First-principles data

Task: estimate the PET-OMAD-S+D3(BJ) (machine-learned potential) result for Sb4Se3SI4 in Pm (-2% uniaxial strain along [100]).
Answer: atomic volume 27.5 Å3/atom

Task: estimate the revTPSS result for trigonal HfTi2C3 in #164.
Answer: atomic volume 10.9 Å3/atom

Task: estimate the revPBE result for rock-salt RbCl in Fm-3m.
Answer: atomic volume 40.7 Å3/atom
When RbCl (Fm-3m) is measured, the volume is 35.60 Å³/atom (diffraction).

Q: What does PBE give for monoclinic zirconium silicate in #4?
A: The atomic volume is 17.5 Å3/atom.
In experiments on ZrSiO4 (I41/amd), the volume is 10.91 Å³/atom (diffraction).

Task: estimate the PBE result for PbSb2O6 in P-31m (at 4.5 GPa).
Answer: atomic volume 14.5 Å3/atom
In experiments on PbSb2O6 (P-31m) at ambient pressure, the volume is 14.54 Å³/atom (diffraction).

Q: What does MACE-MPA-0 (machine-learned potential) give for tetragonal Fe2PtNi in #99 (under uniaxial strain of +3% in the [001] direction)?
A: The atomic volume is 13.0 Å3/atom.

Q: What does PBEsol give for IrO2 in P42/mnm (-3% uniaxial strain along [110])?
A: The atomic volume is 10.3 Å3/atom.
Experiment gives unstrained IrO2 (P42/mnm) a volume of 10.68 Å³/atom (diffraction).

Q: What does PBEsol give for monoclinic ordered Si0.5Ge0.125Sn0.375 in #8 (-3% (001) biaxial strain)?
A: The atomic volume is 24.5 Å3/atom.

Task: estimate the SevenNet-l3i5 (machine-learned potential) result for tetragonal ordered Rb1.5K1.5AuO in #115 (under uniaxial strain of +2.4% in the [110] direction).
Answer: atomic volume 33.1 Å3/atom

Q: What does PBE give for PbSnO3 in P4mm?
A: The atomic volume is 14.3 Å3/atom.
In the lab, PbSnO3 (Fd-3m) shows a volume of 15.39 Å³/atom (diffraction).

Task: estimate the PET-OMat-S (machine-learned potential) result for tetragonal Ba2TiSnO6 in #123 (+0.8% (100) biaxial strain).
Answer: atomic volume 14.1 Å3/atom

Task: estimate the PBEsol+D3(BJ) result for trigonal ordered CdS0.875Se0.125 in #156 (under uniaxial strain of +4.5% in the [1-100] direction).
Answer: atomic volume 25.0 Å3/atom